Computed values

Q: What does MACE-MPA-0 (machine-learned potential) give for rhombohedral Ca₂RuAuO₆ in R3 (remark: without LO-TO splitting)?
A: The highest-frequency Γ mode without LO–TO splitting is 532 cm-1.

Task: estimate the HSE06+D3(BJ) result for triclinic C₁₀H₅FN₂ in P1̄ (at 1.5 gigapascals) (remark: doubtful: the cell isn't fully relaxed; without LO-TO splitting).
Answer: highest-frequency Γ mode without LO–TO splitting 3266 cm-1

Q: What does SevenNet-0 (machine-learned potential) give for monoclinic Au₂Nb₂SeS₅ in Cm (remark: without LO-TO splitting)?
A: The highest-frequency Γ mode without LO–TO splitting is 348 cm-1.

Q: What does PET-OMAD-S (machine-learned potential) give for monoclinic MgZn₃TeSe₃ in Cm (remark: without LO-TO splitting)?
A: The highest-frequency Γ mode without LO–TO splitting is 306 cm-1.

Q: What does rVV10 give for monoclinic C₂₂H₁₄N₂ in P2₁/c (remark: without LO-TO splitting)?
A: The highest-frequency Γ mode without LO–TO splitting is 3434 cm-1.

Task: estimate the PET-OMat-S (machine-learned potential) result for monoclinic Pd₃Ag₂Cu₂ in C2/m (remark: without LO-TO splitting).
Answer: highest-frequency Γ mode without LO–TO splitting 198 cm-1

Q: What does EAM (force field) give for hexagonal MoPd₇ in P6̄m2 (remark: without LO-TO splitting)?
A: The highest-frequency Γ mode without LO–TO splitting is 207 cm-1.

Task: estimate the MACE-MPA-0 (machine-learned potential) result for Mo4Co3Cu3 in P3m1 (remark: without LO-TO splitting).
Answer: highest-frequency Γ mode without LO–TO splitting 228 cm-1

Task: estimate the rVV10 result for monoclinic C₄H₄N₆S₂ in C2/c (at 2 gigapascals) (remark: without LO-TO splitting).
Answer: highest-frequency Γ mode without LO–TO splitting 3183 cm-1

Task: estimate the DFT (r2SCAN) result for Co7Pb in I4/mmm (remark: doubtful; without LO-TO splitting).
Answer: highest-frequency Γ mode without LO–TO splitting 259 cm-1

Task: estimate the DFT-PBEsol result for Ru2CuNiAl4 in P4mm (remark: without LO-TO splitting).
Answer: highest-frequency Γ mode without LO–TO splitting 368 cm-1

Q: What does SevenNet-0 (machine-learned potential) give for orthorhombic Zr₂FeCoNi₂GaAl in Pmm2 (remark: without LO-TO splitting)?
A: The highest-frequency Γ mode without LO–TO splitting is 302 cm-1.

Q: What does PET-OMat-S (machine-learned potential) give for tetragonal CrMo₂SiN₂ in P4mm (remark: without LO-TO splitting)?
A: The highest-frequency Γ mode without LO–TO splitting is 578 cm-1.

Task: estimate the PET-MAD-S 1.6 (machine-learned potential) result for W4N3 in Cmmm (remark: without LO-TO splitting).
Answer: highest-frequency Γ mode without LO–TO splitting 611 cm-1

Task: estimate the PET-OMat-S+D3(BJ) (machine-learned potential) result for CH3N3O2Se in P-1 (at 4 GPa) (remark: without LO-TO splitting).
Answer: highest-frequency Γ mode without LO–TO splitting 3142 cm-1

Task: estimate the SevenNet-0 (machine-learned potential) result for TaRhCoPt in Pmmm (remark: without LO-TO splitting).
Answer: highest-frequency Γ mode without LO–TO splitting 201 cm-1

Q: What does DFT-PBEsol give for tetragonal Sr₂CaAl₇ in P4̄m2 (remark: without LO-TO splitting)?
A: The highest-frequency Γ mode without LO–TO splitting is 350 cm-1.

Task: estimate the SevenNet-l3i5 (machine-learned potential) result for rhombohedral Pt₃Zn₄ in R3̄m (remark: without LO-TO splitting).
Answer: highest-frequency Γ mode without LO–TO splitting 209 cm-1

Task: estimate the PET-OMat-S (machine-learned potential) result for hexagonal HfCuPb in P6₃/mmc (remark: without LO-TO splitting).
Answer: highest-frequency Γ mode without LO–TO splitting 170 cm-1

Task: estimate the SevenNet-l3i5 (machine-learned potential) result for TiNbPt10 in C2/m (remark: without LO-TO splitting).
Answer: highest-frequency Γ mode without LO–TO splitting 197 cm-1

Q: What does PET-OMat-S (machine-learned potential) give for tetragonal MnFe₅Ga₄ in P4/mmm (remark: without LO-TO splitting)?
A: The highest-frequency Γ mode without LO–TO splitting is 282 cm-1.

Task: estimate the DFT-PBEsol result for monoclinic Ba₄PtLi in C2/m (remark: without LO-TO splitting).
Answer: highest-frequency Γ mode without LO–TO splitting 263 cm-1

Task: estimate the MACE-MPA-0 (machine-learned potential) result for trigonal Zr₂Ni₁₂Si₇ in P3̄ (remark: without LO-TO splitting).
Answer: highest-frequency Γ mode without LO–TO splitting 355 cm-1

Q: What does PET-OMAD-S (machine-learned potential) give for monoclinic MgSbTe₂I in C2/m (remark: without LO-TO splitting)?
A: The highest-frequency Γ mode without LO–TO splitting is 250 cm-1.

Q: What does rVV10 give for C4H4O2 in P-1 (at 4 GPa) (remark: without LO-TO splitting)?
A: The highest-frequency Γ mode without LO–TO splitting is 3065 cm-1.

Q: What does r2SCAN+rVV10 give for monoclinic C₈H₃₂B₆CrO₂ in P2₁/c (at 3 gigapascals) (remark: not the ground state; without LO-TO splitting)?
A: The highest-frequency Γ mode without LO–TO splitting is 3166 cm-1.

Q: What does SevenNet-0 (machine-learned potential) give for cubic Nb₆GaPb in Pm3̄ (remark: without LO-TO splitting)?
A: The highest-frequency Γ mode without LO–TO splitting is 176 cm-1.

Q: What does SevenNet-l3i5 (machine-learned potential) give for orthorhombic Nb₅Ru in Cmmm (remark: without LO-TO splitting)?
A: The highest-frequency Γ mode without LO–TO splitting is 210 cm-1.

Task: estimate the MACE-MPA-0 (machine-learned potential) result for tetragonal NdScOS₂ in P4/nmm (remark: without LO-TO splitting).
Answer: highest-frequency Γ mode without LO–TO splitting 549 cm-1

Q: What does PET-OMat-S (machine-learned potential) give for rhombohedral InGa₆Sb₄As₃ in R3m (remark: without LO-TO splitting)?
A: The highest-frequency Γ mode without LO–TO splitting is 241 cm-1.

Task: estimate the r2SCAN+D3(BJ) result for Cl in Cmce (at 3 GPa) (remark: without LO-TO splitting).
Answer: highest-frequency Γ mode without LO–TO splitting 495 cm-1
Measurements on Cl (Cmce) at ambient pressure find a highest zone-centre phonon of 539 cm⁻¹ (Raman spectroscopy).

Q: What does PET-OMat-S (machine-learned potential) give for Li4LuSc3Te8 in C2/m (remark: without LO-TO splitting)?
A: The highest-frequency Γ mode without LO–TO splitting is 306 cm-1.